Simulation summary

crystal	symmetry	case	functional	remark	result	lab value
tetragonal Fe1 In2 S4	#82	under biaxial strain of -1.5% in the (110) plane	r2SCAN	-	maximum local spin moment 3.407 μ_B; E_strained − E_unstrained 2.906 meV/atom; half-trace of the in-plane stress tensor (compression negative) -1.205 GPa	-
rhombohedral C4 Si3 V1	#160	-	PBEsol	-	average volume per atom 10.6 Å3/atom	-
monoclinic Ag2 F8 Ir1 Sr1	#10	-	SevenNet-l3i5 (machine-learned potential)	doubtful: it relaxed to a cell whose proportions differ from the given one's by over 8%	lowest zone-center optical phonon frequency (negative if imaginary) -45.22 cm⁻¹	-
hexagonal Hf5 Si3	#193	-	mBEEF	-	reflectance at 589 nm 54.00 %; refractive index at a wavelength of 589 nm 3.618; absorption index k at 589 nm 3.184; refractive index at a wavelength of 193 nm 2.261; absorption index k at 193 nm 2.163	-
monoclinic Mg2 Pb1 Te4 Zn1	#6	+1.5% uniaxial strain parallel to [100]	GW (G0W0 from PBEsol)	-	threshold energy for strong absorption (10 per micrometer) 2.546 eV; reflectance at 589 nm 26.97 %; refractive index at a wavelength of 589 nm 3.161; absorption index k at 589 nm 0.010; refractive index at a wavelength of 193 nm 1.706; absorption index k at 193 nm 2.149	-
zincblende SrO	-	-	r2SCAN	doubtful	Hill-averaged Poisson ratio 0.402; longitudinal acoustic velocity (polycrystalline average) 4.640 km s⁻¹	SrO (Fm-3m): Poisson's ratio 0.235 (isotropic average of measured elastic constants); SrO (phase not stated): longitudinal speed of sound 5.899 km/s (80 K, Hill average of single-crystal elastic constants)
tetragonal ordered Sn0.2Si0.8	#119	+2% (001) biaxial strain, out-of-plane dimension fixed	HSE06	-	calculated band-gap energy 0.85 eV	-
orthorhombic Ag1 Ir2 Pt1 W4	#25	-	rSCAN	-	mean density of states in a window of roughly ±0.2 eV centred on E_F 0.499 states/eV per atom	-
hexagonal Se1 Ti2	#194	-	r2SCAN+SOC	-	enthalpy of formation -0.82 eV per atom	-
TiNi5Cu2	I4/mmm	-	WC	doubtful: the average over energy may be far from the value at the Fermi level itself, and can even change the other way	mean density of states in a window of roughly ±0.2 eV centred on E_F 0.697 states/eV per atom	-
α-WC	-	-2.4% uniaxial strain parallel to [1-100]	r2SCAN+SOC	-	mean density of states in a window of roughly ±0.2 eV centred on E_F 0.121 states/eV per atom; E_strained − E_unstrained 12.62 meV/atom; tension-positive uniaxial stress -16.03 GPa	-
tetragonal Cu1 Fe1 Ga2	#123	+2.4% uniaxial strain parallel to [001]	r2SCAN	doubtful: it relaxed to a cell whose proportions differ from the given one's by over 8%	net magnetic moment μ 0.62 Bohr magnetons per atom	-
tetragonal Mn2 Zn3 Zr1	#123	under biaxial strain of -2% in the (001) plane	N12	-	average volume per atom 14.6 Å3/atom	-
Sb3 Sc1 Se4 Te2	-	ultrathin sheet, in-plane uniaxial ε = +2%, ⊥ shortest lattice translation	HSE06	doubtful	IP 6.01 eV	-
hexagonal Cd1 Mg1 Se3 Zn1	#186	-	BLYP	-	electron band mass 0.11 m₀	-
V5Se2	I4/mmm	+4.5% shear strain between [100] and [001]	PBEsol+DMFT	-	maximum dynamically screened moment of a d shell in the paramagnetic state 0.260 μ_B; highest instantaneous on-site magnetic moment of the d electrons 1.900 μ_B; mass enhancement factor 1.300	-
Rb3ErV2O8	P-3m1	+2.4% biaxial strain in the (11-20) plane	r2SCAN	not the ground state	net magnetic moment μ 0.21 Bohr magnetons per atom	-
triclinic C2H6N10S2	#2	-	rVV10	-	hole effective mass m_h* harmonically averaged over directions 1.533 m₀; isotropic shear modulus μ (Hill approximation) 8.30 GPa; VRH Young's modulus 22.36 GPa; Hill-averaged Poisson ratio 0.347	-
orthorhombic ordered CaAl1.5Ga2.5	#38	-	r2SCAN	-	average volume per atom 20.4 Å3/atom	-
trigonal S8 Sn3 Zr1	#156	-	vdW-DF-cx	-	calculated band-gap energy 0.98 eV	-
rhombohedral Mn3 O6 Te1	#148	-	MACE-MPA-0 (machine-learned potential)	-	average volume per atom 12.8 Å3/atom	volume 12.11 Å³/atom (293 K, diffraction)
hexagonal Al1 B2	#191	+2% uniaxial strain parallel to [1-100]	r2SCAN	-	mean density of states in a window of roughly ±0.2 eV centred on E_F 0.116 states/eV per atom; E_strained − E_unstrained 6.026 meV/atom; tension-positive uniaxial stress 11.11 GPa	-
trigonal S4 Se4 Ti1 W3	#156	-	LDA	doubtful: it includes the strain energy of another functional's geometry	enthalpy of formation -0.88 eV per atom	-
hexagonal Ag1 Sn1 Y1	#186	under biaxial strain of +2.4% in the (0001) plane	r2SCAN	-	mean density of states in a window of roughly ±0.2 eV centred on E_F 0.146 states/eV per atom; E_strained − E_unstrained 15.14 meV/atom; half-trace of the in-plane stress tensor (compression negative) 4.079 GPa	-
ilmenite-type ZnTiO3	R-3	-	PBEsol	-	hole effective mass m_h* harmonically averaged over directions 1.405 m₀	-
cubic Ca3 Ge1 O5	#215	-1.5% (001) biaxial strain, out-of-plane dimension fixed	r2SCAN	-	electron band mass 0.43 m₀	-
hexagonal C4 Sc1 Zr1	#191	-	r2SCAN	-	enthalpy of formation 0.56 eV per atom	-
kyanite (Al2SiO5)	#2	+3% uniaxial strain parallel to [010]	evGW0@r2SCAN	-	calculated lowest direct band-gap energy E_dir 8.960 eV	unstrained Al2SiO5 (kyanite, P-1): band gap 9.4 eV (300 K, normal-incidence specular reflectance)
triclinic Al6 As2 P1 Sb3	#1	keeping the Ga6PAs2Sb3 lattice	HSE06	-	calculated lowest direct band-gap energy E_dir 1.409 eV	-
ZrPd2PtSi4	Pm	-	HSE06	-	calculated band-gap energy 0.00 eV	-
orthorhombic Mn1 Ni5 Rh1 Ta1	#47	+0.8% uniaxial strain parallel to [010]	r2SCAN	-	unit-cell edge length a 3.642 Å; unit-cell parameter b 5.177 Å; c lattice constant 5.164 Å; ρ 10.78 g/cm3; mean NN distance 2.544 Å; shortest Mn nearest-neighbour distance 2.577 Å	-
trigonal Ag2 Cu1 In3	#156	-	optB86b-vdW	-	calculated band-gap energy 0.00 eV	-